Calculated properties

Compound; Symmetry; System; Functional; Remark; Result; observed
Mg2Si2SbP3; C2; -; Boltzmann equation in r²SCAN; -; "share of the lattice thermal conductivity that is tunnelling between modes at 300 K by the Boltzmann equation in r2SCAN 0.75 %; ratio of the best direction's lattice thermal conductivity to the worst's at 300 K by the Boltzmann equation in r2SCAN 1.22; lattice thermal conductivity in its worst direction at 300 K by the Boltzmann equation in r2SCAN 11.97 W/(m K); mean width of the phonons, as a share of their frequency, at 300 K by the Boltzmann equation in r2SCAN 0.76 %; mean lattice thermal conductivity at 300 K by the Boltzmann equation in r2SCAN 13.14 W/(m K); mean lattice thermal conductivity in r2SCAN at 300 K in grains of 20 nm 3.03 W/(m K)"; -
xenotime-type lutetium(III) phosphate; -; -; HSEsol; -; "electronic permittivity 3.09; lowest optical vibration at Γ 122 cm⁻¹; highest vibration at Γ, with the longitudinal shift 1226 cm⁻¹"; -
Nb3Te2 (niobium telluride); I4/mmm; -; G0W0@r²SCAN; -; "lifetime of electrons at 2 eV by G0W0 6.6 fs; inelastic mean free path of electrons at 2 eV by G0W0 1.94 nm; inelastic mean free path of electrons at 5 eV by G0W0 0.7 nm; lifetime of holes at 2 eV by G0W0 6.3 fs; inelastic mean free path of holes at 2 eV by G0W0 1.9 nm"; -
MgGa2GeN4; Pmn21; -; G0W0@r²SCAN; -; calculated excess of the least direct gap over the band gap by G0W0, before the exciton 0.00 eV; -
defect chalcopyrite cadmium selenogallate; -; -; r²SCAN+rVV10; -; bulk modulus 41 GPa; bulk modulus = 41.5 GPa (experimental value quoted from Grzechnik et al.)
Cu3Ta2O8 (copper tantalum oxide); P-1; -; r2SCAN; -; volume 11.5 Å³/atom; -
Ti-W compound TiW7; P4/mmm; (111) slab; r²SCAN+rVV10; -; work function 4.25 eV; -
Pd-Au compound Pd5Au3; C222; -; r2SCAN; the magnetic order is undecided; net magnetic moment 0.06 μB/atom; -
Al8Se; I4/mmm; -; r2SCAN; -; "ratio of the second-greatest to the greatest of the three principal plasma energies 1; share of sunlight that a flat surface absorbs 10 %; transmittance of daylight through a film 200 nm thick 0.00 %; plasmonic quality −ε1/ε2 at 555 nm 2.73; reflectance at 555 nm 91 %; contrast of the reflectance between polarisations at 555 nm 2 points"; -
Y-Pd-Au-Al compound YPd4AuAl2; I4/mmm; -; Meep, on r²SCAN; -; "wire-grid extinction ratio at 248 nm 22.7 dB; wire-grid transmittance at 248 nm 44 %"; -
CsAs5S8; Cm; -; r²SCAN+rVV10; -; volume 24.1 Å³/atom; -
Co-Ni-Cu compound Co2Ni2Cu; P-3m1; -; r2SCAN; -; formation energy 0.01 eV/atom; -
silicon sesquitelluride; P-31m; -; r²SCAN+rVV10; -; "free path beyond which half of the heat is carried at 300 K by the Boltzmann equation in r2SCAN 48.4 nm; share of the heat-carrying phonons' scattering that is by four-phonon collisions at 300 K by the Boltzmann equation in r2SCAN 4.8 %"; -
ScTe3; Cmcm; -; rev-vdW-DF2; -; "density 6.34 g/cm³; energy above competing phases 58 meV/atom; states at Fermi level 0.307 per eV per atom"; -
3R-indium(II) selenide; -; -; HSE06; -; "calculated least direct gap 1.15 eV; calculated band gap with spin-orbit coupling 1.12 eV"; smallest direct gap = 1.35 eV (rhombohedral), band gap = 1.26 eV (γ, single crystal, 300 K, direct)
Mn-Fe-Sn compound MnFe2Sn3; Cmmm; -; r2SCAN; -; volume 18.7 Å³/atom; -
Ag2MgSiS4; Pc; (010) surface; r²SCAN+rVV10; -; ionization energy 6.06 eV; -
Cr3Li2SbO8; P6_3mc; -; r²SCAN+U; -; "largest atomic moment 2.40 μB; magnetisation 0.00 T; lead of parallel spins over the best other order -22 meV per magnetic atom"; -
K4BeAs2 (potassium beryllium arsenide); R-3m; -; r2SCAN; -; "lattice thermal conductivity along a at 300 K by the Boltzmann equation in r2SCAN 1.31 W/(m K); lattice thermal conductivity along b at 300 K by the Boltzmann equation in r2SCAN 1.31 W/(m K); lattice thermal conductivity along c at 300 K by the Boltzmann equation in r2SCAN 1.08 W/(m K); free path beyond which half of the heat is carried at 300 K by the Boltzmann equation in r2SCAN 12.1 nm; mean lattice thermal conductivity with one isotope of each element at 300 K by the Boltzmann equation in r2SCAN 1.24 W/(m K); share of the heat-carrying phonons' scattering that is by four-phonon collisions at 300 K by the Boltzmann equation in r2SCAN 13.9 %"; -
Nb-W compound NbW4; C2/m; (111) slab; r2SCAN; -; surface energy 3.28 J/m2; -
Li-Ag-Ga compound Li3AgGa; P2_1/m; -; r2SCAN; -; formation energy -0.25 eV/atom; -
InNbO3 (indium niobium oxide); R-3; -; HSE06; -; calculated band gap 2.24 eV; -
infinite-layer FeSrO2; P4/mmm; -; r2SCAN; -; "shear modulus 68 GPa; Young's modulus 172 GPa"; -
ScInSe2 (scandium indium selenide); R-3m; -; r²SCAN+rVV10; -; calculated band gap 0.24 eV; -